PET-OMat-S (machine-learned potential) predicts that Pb<sub>3</sub>Ge<sub>5</sub> in P3m1, no. 156 (remark: doubtful: it relaxed to a cell whose proportions differ from the given one's by over 8%) has a C<sub>44</sub> of 12.63 GPa. LDA predicts that ordered Cd<sub>0.5</sub>Hg<sub>0.5</sub>Te in P3m1, no. 156 has a C<sub>44</sub> of 11.86 GPa, an isotropic Poisson ratio (VRH) of 0.358, a polycrystalline longitudinal elastic wave velocity v<sub>l</sub> of 3.034 km s⁻¹, a transverse acoustic velocity v<sub>T</sub> in polycrystalline form of 1.429 km s⁻¹ and a Debye temperature from elastic constants of 148.1 K. As measured, ZnSe (F-43m) has a Poisson's ratio of 0.29, a longitudinal speed of sound of 4.37 km/s, a transverse speed of sound of 2.46 km/s and a Debye temperature of 273 K. Stillinger-Weber (force field) predicts that wurtzite zinc selenide in P6<sub>3</sub>mc, no. 186 (started as wurtzite) has a C<sub>44</sub> of 25.08 GPa, an isotropic Poisson ratio (VRH) of 0.311, a polycrystalline longitudinal elastic wave velocity v<sub>l</sub> of 4.333 km s⁻¹, a transverse acoustic velocity v<sub>T</sub> in polycrystalline form of 2.268 km s⁻¹ and a Debye temperature from elastic constants of 266.5 K. EAM (force field) gives TiNiAl<sub>2</sub> in P3m1, no. 156 a C<sub>44</sub> of 22.34 GPa and an isotropic Poisson ratio (VRH) of 0.338. Experiment gives InN (P63mc) a Vickers hardness of 11.2 GPa and a Debye temperature of 674 K (300 K). Experiment gives InN (P63mc) a C44 of 55 GPa (film, grazing-incidence inelastic x-ray scattering). WC gives wurtzite InN in P63mc (remark: doubtful) a C<sub>44</sub> of 39.92 GPa, an isotropic Poisson ratio (VRH) of 0.332, a theoretical Vickers hardness (H<sub>v</sub>, empirical model) of 6.950 GPa, a polycrystalline longitudinal elastic wave velocity v<sub>l</sub> of 5.215 km s⁻¹, a transverse acoustic velocity v<sub>T</sub> in polycrystalline form of 2.614 km s⁻¹ and a Debye temperature from elastic constants of 347.3 K. PET-OMat-S (machine-learned potential) gives Ca6N2PAs in P4/mmm a C<sub>44</sub> of 48.71 GPa. Measurements on MgAg (Pm-3m) find a C44 of 51.7 GPa (beta', single crystal, 77 K). LDA gives B2 MgAg in Pm-3m a C<sub>44</sub> of 60.20 GPa, an isotropic Poisson ratio (VRH) of 0.318, a polycrystalline longitudinal elastic wave velocity v<sub>l</sub> of 4.441 km s⁻¹, a transverse acoustic velocity v<sub>T</sub> in polycrystalline form of 2.296 km s⁻¹ and a Debye temperature from elastic constants of 297.7 K. In the lab, SiO2 (P3221) shows a C44 of 58.65 GPa (α-quartz, single crystal, 298 K, constant electric field), a Poisson's ratio of 0.08 (quartz), a longitudinal speed of sound of 5.97 km/s (quartz, mean over crystal orientations), a transverse speed of sound of 3850 m/s (quartz, single crystal, 0° Y-cut thickness shear, constant field) and a Debye temperature of 602 K (hexagonal, from elastic constants, from elastic data). SevenNet-l3i5 (machine-learned potential) predicts that α-quartz SiO2 in P3221 has a C<sub>44</sub> of 50.44 GPa, an isotropic Poisson ratio (VRH) of 0.040, a polycrystalline longitudinal elastic wave velocity v<sub>l</sub> of 5.854 km s⁻¹, a transverse acoustic velocity v<sub>T</sub> in polycrystalline form of 4.053 km s⁻¹ and a Debye temperature from elastic constants of 552.3 K. PET-OMat-S (machine-learned potential) predicts that Hg<sub>2</sub>ZnSTe<sub>2</sub> in P3m1, no. 156 has a C<sub>44</sub> of 13.79 GPa, an isotropic Poisson ratio (VRH) of 0.369, a polycrystalline longitudinal elastic wave velocity v<sub>l</sub> of 2.822 km s⁻¹, a transverse acoustic velocity v<sub>T</sub> in polycrystalline form of 1.287 km s⁻¹ and a Debye temperature from elastic constants of 137.2 K. SevenNet-0 (machine-learned potential) gives HgBa<sub>2</sub>Ca<sub>2</sub>Zn<sub>3</sub>O<sub>8</sub> in P4/mmm, no. 123 a C<sub>44</sub> of 18.62 GPa, an isotropic Poisson ratio (VRH) of 0.303, a polycrystalline longitudinal elastic wave velocity v<sub>l</sub> of 4.585 km s⁻¹, a transverse acoustic velocity v<sub>T</sub> in polycrystalline form of 2.437 km s⁻¹ and a Debye temperature from elastic constants of 324.0 K. MACE-MPA-0 (machine-learned potential) predicts that KLi<sub>2</sub>PS<sub>4</sub> in I-42m, no. 121 has a C<sub>44</sub> of 15.30 GPa, an isotropic Poisson ratio (VRH) of 0.275, a polycrystalline longitudinal elastic wave velocity v<sub>l</sub> of 4.967 km s⁻¹, a transverse acoustic velocity v<sub>T</sub> in polycrystalline form of 2.768 km s⁻¹ and a Debye temperature from elastic constants of 328.1 K. PET-OMat-S (machine-learned potential) predicts that Ta<sub>2</sub>Hf<sub>3</sub>Si in P6<sub>3</sub>/mmc, no. 194 has a C<sub>44</sub> of 61.29 GPa, an isotropic Poisson ratio (VRH) of 0.311, a polycrystalline longitudinal elastic wave velocity v<sub>l</sub> of 4.059 km s⁻¹, a transverse acoustic velocity v<sub>T</sub> in polycrystalline form of 2.127 km s⁻¹ and a Debye temperature from elastic constants of 260.3 K.